Computed values

CaPd5 (space group P6/mmm), shear strain of +0.75% between the [11-20] and [0001] directions / PBE / N(E) within ~0.2 eV of EF 0.848 states/eV per atom
α-Ga2O3 (space group R-3c) / PBE / electron effective mass m* 0.21 m_0 [expt.: Ga2O3 (alpha (corundum, rhombohedral), R-3c): electron mass 0.316 m_e (film, along c, infrared ellipsometry)]
PtGe (space group P6_3/mmc) / r2SCAN / ρ 12.96 g/cm³ / average nearest-neighbor distance 2.591 Å / unit-cell edge length a 3.836 Å / lattice parameter c 5.382 Å / average Ge-site bond length (6 nearest neighbors) 2.591 Å
Ga3PAs2 (space group Cc), +2.25% (010) biaxial strain / PBEsol / electron effective mass m* 0.04 m_0
MgCdIn4Se8 (space group F-43m) / r2SCAN / directionally averaged hole effective mass (harmonic mean) 0.876 m_0
Ir2NiCuAl4 (space group Cmmm) / SevenNet-0 (machine-learned potential) (remark: doubtful: it relaxed to a cell whose proportions differ from the given one's by over 8%) / E_form -0.74 eV/atom
Ge2BiAsTe5 (space group P3m1), ordered P3m1 structure with 40% unlike-atom pairs / LAK (remark: doubtful: it includes the strain energy of another functional's geometry) / relative energy vs. the P3m1 ordering with 20% heteroatomic pairs -1.521 meV/atom
Mn2GaSi (space group Pmn2_1), collinear AFM, moments changing sign from one (100) plane to the next / r2SCAN / calculated energy band gap 0.00 eV
HfZrTi2Se8 (space group Pmm2), +1% (001) biaxial strain / CHGNet 0.3.0 (machine-learned potential) / average volume per atom 25.1 A^3/atom
NaGaSeTe (space group P4mm) / optB86b-vdW / calculated energy band gap 0.00 eV
CdMnTe2 (space group Cm) / PBEsol0 (remark: doubtful: the step to a band edge, which was taken from another method's bands, may not hold here) / calculated energy band gap 2.83 eV [expt.: CdMnTe2 (alloy, F-43m): band gap 2.2 eV (293 K, optical absorption edge)]
GeSe, 2D slab, lattice fixed to that of GeS / PBEsol / min. optical phonon freq. at Γ (imag. as negative) 69.13 cm-1
PtCu2 (space group P-3m1), +0.5% (0001) biaxial strain / PBE / out-of-plane strain ε⊥ for the (0001) orientation -0.399 %
NbWB4 (space group P-6m2) / PET-OMat-S (machine-learned potential) / incompressibility 290 GPa
W2CoSi (space group F-43m) / PBE / N(E) within ~0.2 eV of EF 0.516 states/eV per atom / Fermi velocity averaged over the Fermi surface 3.625 10⁵ m/s / spin polarization P close to the Fermi level 60.42 % / arithmetic mean of the Voigt and Reuss shear moduli 56.01 GPa / VRH Young's modulus 156.1 GPa / elastic stiffness coefficient c11 293.5 GPa
CaMgZn4As4 (space group P2/m), -1.2% (001) biaxial strain / PET-OMAD-S (machine-learned potential) / E_strained − E_unstrained 2.295 meV/atom / mean in-plane stress (negative in compression) -1.570 GPa